Simulation summary

F8 Na3 Ta1 (C2/c, no. 15) by evGW0@r²SCAN -> calculated Eg (direct) 10.08 eV
SiSe2 (P-3m1), +2.25% biaxial strain in the (0001) plane by r²SCAN+D3(BJ) -> calculated Eg (direct) 1.452 eV
C6HI2N3O6 (C2) by N12 -> calculated Eg (direct) 1.727 eV
Cs1 La1 S2 (R-3m, no. 166) by TASK -> calculated Eg (direct) 4.126 eV
cubic Na3SbSe4 by PBEsol+D3(BJ) -> calculated Eg (direct) 0.759 eV
sanmartinite (ZnWO4), (010) biaxial strain, ε = +2% by HSE06 -> calculated Eg (direct) 4.513 eV, total energy per atom referenced to zero strain 6.833 meV per atom, mean in-plane stress σ∥ (positive = tensile) 5.119 GPa
Hf1 O7 Sr3 Ti1 (I4mm, no. 107) by HSE06 -> calculated Eg (direct) 3.650 eV
scheelite-type NaO4I (I41/a), +1% biaxial strain in the (001) plane by HSE06@PBE -> calculated Eg (direct) 3.989 eV
RbCuWO4 (I-4), +3% biaxial strain in the (001) plane by HSE06 -> calculated Eg (direct) 3.516 eV, total energy per atom referenced to zero strain 3.335 meV per atom, mean in-plane stress σ∥ (positive = tensile) 1.035 GPa
VSeSN3Cl2 (P-1) by r²SCANh -> calculated Eg (direct) 1.571 eV
Sr2CdH6 (P-3m1), on the lattice of Sr2MgH6 by HSE06 -> calculated Eg (direct) 2.413 eV
Ge2 S1 Se1 Sn2 Te2 (Pm, no. 6), at a pressure of 2 GPa by HSE06 -> calculated Eg (direct) 0.403 eV
rocksalt YN by LDA (remark: doubtful: the gap is so narrow that the bands may be crossed or inverted) -> calculated Eg (direct) 0.373 eV; vs experiment: smallest direct gap 1.45 eV (powder, optical absorption edge)
In6 O12 S1 Sr4 (I-43m, no. 217) by HSE06 -> calculated Eg (direct) 2.744 eV
Ba1 O8 P2 Se1 (C2/m, no. 12) by DD-r²SCANH -> calculated Eg (direct) 5.668 eV
beta-TeO2 (Pbca) by mBJ -> calculated Eg (direct) 3.321 eV; vs experiment: optical gap 3.7 eV (optical absorption)
Hg1 S3 Se2 Zn4 (I-4m2, no. 119) by DD-r²SCANH -> calculated Eg (direct) 2.054 eV
wurtzite ZnTe, (11-20) biaxial strain, ε = -3% by PBEsol+D3 -> calculated Eg (direct) 1.317 eV; vs experiment: ZnTe (P63mc): band gap 2.3 eV (nanostructure, micro-photoluminescence of single nanowires at room temperature)
NaBaZnBi (F-43m) by HSE06 -> calculated Eg (direct) 0.962 eV
N2 O1 Ta1 Y1 (Fmmm, no. 69) by HSE06 -> calculated Eg (direct) 1.816 eV; vs experiment: N2 O1 Ta1 Y1 (alloy, Pnma): band gap 2.1 eV (diffuse reflectance)
As2 Cd1 Rb4 (R-3m, no. 166) by GW (G₀W₀@HSE06) -> calculated Eg (direct) 1.743 eV
Hf2TiSiO8 (P2/m), at 3 GPa by HSE06 -> calculated Eg (direct) 3.880 eV
Cd1 Pb5 Se3 Te3 (P3m1, no. 156), (11-20) biaxial strain, ε = -3% by HSE06 -> calculated Eg (direct) 0.879 eV, harmonic average of the effective mass of holes over crystal directions 0.215 m0, total energy per atom referenced to zero strain 13.42 meV per atom, mean in-plane stress σ∥ (positive = tensile) -2.509 GPa
Ge1 Hf1 O4 (I41/a, no. 88), (110) biaxial strain, ε = +1.2% by HSE06 -> calculated Eg (direct) 6.200 eV, median photon energy of the optical transitions 11.40 eV
La2Zr2O7 (C2/m) by GW (G₀W₀@PBEsol) -> calculated Eg (direct) 5.681 eV
Sn1 Te4 Zr1 (Cmc21, no. 36) by r²SCAN+D3(BJ) -> calculated Eg (direct) 0.415 eV
willemite-II Si3N4 (I-43d, no. 220), (001) biaxial strain, ε = +1% by PBE0@PBE -> calculated Eg (direct) 6.372 eV; vs experiment: unstrained Si3N4 (c (cubic), Fd-3m): band gap 4.8 eV
C7H8O2Te (P-1, no. 2) by HSE06+D3 -> calculated Eg (direct) 3.011 eV
Ba2 Ge1 S8 Si1 Sr2 (Pm, no. 6) by ωB97X -> calculated Eg (direct) 8.643 eV
Be1 Cd4 S5 (I-4, no. 82) by B3PW91 -> calculated Eg (direct) 2.900 eV
C28H14F2N4 (P-1, no. 2) by r²SCAN+D3(BJ) -> calculated Eg (direct) 0.267 eV
Hf1 K1 La1 O6 Ti1 (F-43m, no. 216) by r²SCANh -> calculated Eg (direct) 3.712 eV